First-principles data

At the PET-OMat-S (machine-learned potential) level, Hg4Mg2SeTe5 [Cm] shows a cell volume per atom of 34.8 Å^3/atom.
According to DFT-r2SCAN, Ge3P4 [Fd-3m] has a cell volume per atom of 19.3 Å^3/atom.
At the r²SCAN+SOC level, Ag2Br3Cl2Cs3 [I4/mmm] shows a cell volume per atom of 37.4 Å^3/atom.
According to SCAN+rVV10, Sb3AlN3P [P3m1] has a cell volume per atom of 18.8 Å^3/atom.
At the PET-OMAD-S (machine-learned potential) level, Cu2GeTe3 [Imm2] shows a cell volume per atom of 26.4 Å^3/atom.
At the DFT-PBEsol level, H2HfSe [Pmn21] (ε_[100] = +2%, uniaxial) shows a cell volume per atom of 11.7 Å^3/atom.
At the HSE06+D3 level, AsOF [P-1] (at 8 GPa) shows a cell volume per atom of 12.3 Å^3/atom.
At the rMS-RPBEl level, Ag3Pd5 [Cmmm] shows a cell volume per atom of 15.6 Å^3/atom.
At the DFT-HSE06 level, CaK2MgP2 [P-4m2] shows a cell volume per atom of 28.0 Å^3/atom.
According to DFT-r2SCAN, ordered Cs0.5Rb0.5BrF [I4mm] (under 4 GPa pressure) has a cell volume per atom of 25.2 Å^3/atom.
According to DFT-HSE06, Ni3V [Fmmm] has a cell volume per atom of 10.8 Å^3/atom. In experiments on Ni3V (I4/mmm), the volume is 11.31 Å³/atom (diffraction).
At the MS-B86bl level, ordered Hf0.5Zr0.5Cu [P4mm] shows a cell volume per atom of 16.8 Å^3/atom.
According to rVV10, ordered MoS0.5SeTe0.5 [Pm] ((001)-plane biaxial strain: -2%) has a cell volume per atom of 21.4 Å^3/atom.
According to DFT-PBEsol, Au2Pd2SbSn [I4mm] has a cell volume per atom of 18.8 Å^3/atom.
At the DFT-r2SCAN level, CsPb2RbSTe2 [Cm] shows a cell volume per atom of 43.3 Å^3/atom.
According to DFT-PBEsol, F6RbSb [Fm-3m] has a cell volume per atom of 25.5 Å^3/atom.
According to PET-OMAD-S (machine-learned potential), Al2Sc [P6/mmm] has a cell volume per atom of 17.9 Å^3/atom.
According to DFT (LDA), At2Cl2Cs2Pb [I4/mmm] (under 1.5 GPa pressure) has a cell volume per atom of 38.4 Å^3/atom.
According to DFT-r2SCAN, NbPd4Ti [Cmmm] has a cell volume per atom of 15.6 Å^3/atom.
At the AM05 level, Au2BaMg [R-3m] shows a cell volume per atom of 26.4 Å^3/atom.
At the r²SCAN+D3(BJ)-ATM+SOC level, Hf3Nb5Ru4 [I4/mmm] (-2% uniaxial strain along [001]) shows a cell volume per atom of 17.0 Å^3/atom.
At the rVV10 level, GaHfMgZn [Pmmm] shows a cell volume per atom of 18.0 Å^3/atom.
At the DFT-PBEsol level, ordered Cd0.5Hg0.5O [R-3m] shows a cell volume per atom of 16.5 Å^3/atom. In the lab, Cd0.5Hg0.5O (C2/m) shows a volume of 15.04 Å³/atom (diffraction).
According to Vashishta (force field), O2Si [P21/c] ((001)-plane biaxial strain: -1.6%) has a cell volume per atom of 13.5 Å^3/atom. Experimentally, unstrained O2Si (P3221) has a volume of 12.56 Å³/atom (298 K, diffraction).
At the optB88-vdW level, HgPb2S2Se [P-3m1] shows a cell volume per atom of 25.9 Å^3/atom.
At the SCAN+rVV10 level, CsH2I [Pmmn] shows a cell volume per atom of 30.1 Å^3/atom.
According to DFT-r2SCAN, MgWRh2 [P4/mmm] (+1.5% biaxial strain in the (100) plane) has a cell volume per atom of 15.1 Å^3/atom.
At the PET-OMat-S (machine-learned potential) level, FeIn2RuSc2 [Amm2] shows a cell volume per atom of 18.1 Å^3/atom.
According to DFT-PBEsol, CGaNb2 MAX phase has a cell volume per atom of 14.2 Å^3/atom.
According to PET-OMAD-S (machine-learned potential), PbSiS2Se2 [C2] has a cell volume per atom of 27.4 Å^3/atom.
According to HISS+SOC, ordered Cs0.25Li0.75Cl [Cmmm] has a cell volume per atom of 23.4 Å^3/atom.
According to DFT-r2SCAN, geikielite (MgO3Ti) [R-3] has a cell volume per atom of 10.2 Å^3/atom. Experimentally, it has a volume of 10.26 Å³/atom (diffraction).